Compound & Symmetry & Case & Method & Remark & Result & measured \\
\hline
SnSi2 & I4/mmm & (110) surface, 9.4 Å thick layer & SCAN & doubtful: it includes the strain energy of another functional's geometry & E_surf 0.53 J/m^2 & - \\
Hf2InC MAX phase & P63/mmc & under +1.5% of biaxial strain in the (0001) plane (on the ordered crystal's own axes) & WC & - & average DOS within approximately ±0.4 eV of the Fermi level 0.284 states/eV per atom & - \\
AuIn4 & C2/m & (100) surface, 9.1 Å thick layer & AM05 & - & electron work function 3.89 eV & - \\
InGaSbAs & R3m & (11-20) surface, 6.6 Å thick layer & PBE+D3(BJ) & doubtful: it includes the strain energy of another functional's geometry & E_surf 0.55 J/m^2 & - \\
Ca2TiSnO6 & I4/m & - & GGA-PBE & - & volumetric mass density 4.665 g/cm3; mean NN distance 2.073 Å; a-axis length 5.523 Å; unit-cell parameter c 8.000 Å; average bond length from Ti to its 6 closest atoms 1.968 Å; average bond length from Sn to its 6 closest atoms 2.058 Å & - \\
ScTaB2 & Pmn2_1 & - & GGA-PBE & doubtful: it includes the strain energy of another functional's geometry & ΔEf -0.63 eV/atom & - \\
Ca2PbO4 (calcium orthoplumbate) & Pbam & - & r2SCAN meta-GGA & - & ΔEf -2.40 eV/atom & - \\
TiN (titanium mononitride) & - & - & AM05 & - & average DOS within approximately ±0.4 eV of the Fermi level 0.410 states/eV per atom & - \\
Mo4Se7Te & P3m1 & neutral Te-on-Mo antisite (site 4 of 4), 48-atom cell, from the pure elements & r²SCAN+rVV10 & doubtful: it includes the strain energy of another functional's geometry & formation energy E_f 5.90 eV & - \\
LiBeAs & P4/nmm & (001) surface, 12.1 Å thick layer & PBEsol+D3(BJ) & - & E_vac − E_VBM 3.15 eV & - \\
body-centered cubic vanadium & - & (110) surface, 10.6 Å thick layer & GGA-PBEsol & doubtful: it includes the strain energy of another functional's geometry & E_surf 2.61 J/m^2 & V (bcc, Im-3m): mean surface energy = 2.5 J/m² \\
HfZrSn4S8Se4 & P1 & neutral missing Se atom (VSe) (site 2 of 4), 36 atoms per supercell & r²SCAN+D3(BJ) & doubtful: the moment doesn't fit the electron count, so bands are partly filled on this k-mesh & net spin magnetisation per cell 1.817 μB; maximum local spin moment 0.241 μB & - \\
Hf4Al2CN & P-3m1 & - & PET-OMat-S (machine-learned potential) & - & mean atomic volume 16.3 A^3/atom & - \\
CaMg2Sb2 & P-3m1 & (10-11) surface, 7.1 Å thick layer & SevenNet-0 (machine-learned potential) & - & E_surf 0.54 J/m^2 & - \\
In4As3P & P-43m & neutral P vacancy, 32-atom cell & WC & doubtful & net spin magnetisation per cell 0.000 μB; maximum local spin moment 0.000 μB & - \\
CdZnO2 & Pmn2_1 & Fe-for-Zn substitution (FeZn), substitution level 1/8 & GGA-PBEsol & - & a-axis length 3.372 Å; unit-cell parameter b 6.095 Å; unit-cell parameter c 5.340 Å; mean distance between the dopant and its 4 nearest neighbours 1.904 Å; relative variation of the volume per atom 0.429 % & - \\
PdPt3Ge2Si2 & Pm & - & GGA-PBE & - & ΔEf -0.54 eV/atom & - \\
CsTlClBr & P4mm & (110) surface, 6.9 Å thick layer & GGA-PBEsol & doubtful: it includes the strain energy of another functional's geometry & E_surf 0.07 J/m^2 & - \\
Mn2NiAuSb2 & R3m & (11-20) surface, 6.4 Å thick layer & GGA-PBE & doubtful: it includes the strain energy of another functional's geometry & E_surf 0.96 J/m^2 & - \\
2H-elemental silver & - & - & GGA-PBE & - & mean atomic volume 17.9 A^3/atom & volume = 17.81 Å³/atom (diffraction) \\
LaCuAl3 & I4mm & (100) surface, 8.5 Å thick layer & PET-MAD-S 1.6 (machine-learned potential) & - & E_surf 1.32 J/m^2 & - \\
CoNiSi4 & P4/mmm & Fe-for-Co substitution (FeCo), substitution level 1/4 & GGA-PBEsol & - & a-axis length 3.775 Å; unit-cell parameter c 5.335 Å; mean distance between the dopant and its 8 nearest neighbours 2.290 Å; relative variation of the volume per atom 0.202 % & - \\
ScNbInC & P63mc & - & GGA-PBE & - & lowest optical phonon frequency at Γ (imaginary shown as negative) 60.00 cm^-1 & - \\
ZnO & F-43m & (110) surface, 11.3 Å film & PBE0@PBE & - & conduction band minimum below the vacuum level 4.38 eV & ZnO (P63mc): electron affinity = 4.2 eV \\